DFT results

Stillinger-Weber (force field) gives Zn5S3Se2 [Cm] a volume of 21 Å³ per atom.
PBE predicts that BaMg2 [P63/mmc] has a volume of 34 Å³ per atom. In experiments on BaMg2 (P63/mmc), the volume is 34.16 Å³/atom (diffraction).
PBE predicts that Ni2Co4Fe3Si3 [P-3m1, trigonal] (under biaxial strain of +1% in the (0001) plane) has a volume of 11 Å³ per atom.
r²SCAN gives TiLaKO4 [P4/nmm, tetragonal] (under biaxial strain of -1.6% in the (001) plane) a volume of 14 Å³ per atom. As measured, unstrained TiLaKO4 (P4/nmm) has a volume of 14.20 Å³/atom (298 K, diffraction).
revPBE gives TaP [P-6m2, hexagonal] a volume of 16 Å³ per atom.
PBE gives Pt4AlTlP3I3 [P3m1] (remark: doubtful: it relaxed to a cell whose proportions differ from the given one's by over 8%) a volume of 24 Å³ per atom.
PBEsol predicts that Li2O [Pn-3m, cubic] has a volume of 12 Å³ per atom. Experiment gives Li2O (Fm-3m) a volume of 8.23 Å³/atom (diffraction).
rigid-ion Morse (force field) gives ZrMg2O4 [Fd-3m, cubic] a volume of 12 Å³ per atom.
rSCAN predicts that TiCo2Al [P4/mmm] has a volume of 12 Å³ per atom.
PET-MAD-S 1.6 (machine-learned potential) gives CdMgTe2 [P3m1] (-1.6% biaxial strain in the (0001) plane) a volume of 34 Å³ per atom.
rigid-ion Morse (force field) predicts that θ-Al2O3 (uniaxially strained by +2% along [001]) has a volume of 9 Å³ per atom. In experiments on unstrained Al2O3 (C2/m), the volume is 9.37 Å³/atom (diffraction).
LDA predicts that ZnPb2N2 [I4/mmm, tetragonal] has a volume of 17 Å³ per atom.
PBEsol predicts that TlMgCa6 [R-3m, rhombohedral] (under biaxial strain of +3% in the (0001) plane) has a volume of 35 Å³ per atom.
LDA gives Ga8Te2Se3S3 [P3m1, trigonal] a volume of 24 Å³ per atom.
PET-OMat-S (machine-learned potential) predicts that ordered Ge0.125Sn0.875 [P-43m, cubic] (uniaxially strained by -0.8% along [110]) has a volume of 35 Å³ per atom.
PET-OMAD-S (machine-learned potential) gives ZnFe2LiAs2 [Pmma, orthorhombic] (under biaxial strain of +2% in the (001) plane) a volume of 14 Å³ per atom.
PET-OMat-S (machine-learned potential) predicts that Mo2W3Ta [Amm2, orthorhombic] has a volume of 16 Å³ per atom.
GFN1-xTB (tight binding) gives Al4SbAs3 [P-43m] a volume of 23 Å³ per atom.
PBEsol predicts that CuCdO2 [P4/mmm, tetragonal] has a volume of 11 Å³ per atom.
PET-OMAD-S (machine-learned potential) gives ZrSi7C8 [P3m1, trigonal] a volume of 11 Å³ per atom.
PBE+U predicts that NaCu4CrF12 [Cmmm] has a volume of 13 Å³ per atom.
PET-OMAD-S+D3(BJ) (machine-learned potential) gives WMoSe4 [Pmmn] a volume of 19 Å³ per atom.
PBEsol gives WNb2 [Fmmm, orthorhombic] a volume of 17 Å³ per atom.
MACE-MPA-0 (machine-learned potential) gives Ga3PSb2 [F222] a volume of 26 Å³ per atom.